First-principles data

At the r2SCAN+rVV10, averaged at 300 K level, sulvanite-type Cu₃TaTe₄ shows an average effective mass of holes of 0.56 mₑ.
According to r2SCAN, averaged at 300 K, trigonal Tl₂MoO₄ has an average effective mass of holes of 2.13 mₑ.
According to r2SCAN+D4, averaged at 300 K, AgCuI2 (P-4m2) has an average effective mass of holes of 2.01 mₑ.
At the r2SCAN+D4, averaged at 300 K level, 3R-WS₂ shows an average effective mass of holes of 0.68 mₑ. In the lab, WS2 (single layer, P63/mmc) shows a hole mass of 0.39 m_e (monolayer, film, 300 K, parabolic fit of ARPES bands).
According to r2SCAN+rVV10, averaged at 300 K, orthorhombic TiGeTe₄ (Cmc2₁, orthorhombic) has an average effective mass of holes of 0.60 mₑ.
According to r2SCAN, averaged at 300 K, orthorhombic strontium zinc oxide (SrZnO₂) (Pnma, orthorhombic) has an average effective mass of holes of 2.214 mₑ.
At the r2SCAN+rVV10, averaged at 300 K level, rhombohedral lithium magnesium antimonide (LiMg₄Sb₃) (R-3m, rhombohedral) shows an average effective mass of holes of 0.35 mₑ.
At the r2SCAN, averaged at 300 K level, orthorhombic potassium lead oxide (K₂PbO₃) (Cmc2₁, orthorhombic) shows an average effective mass of holes of 11.40 mₑ.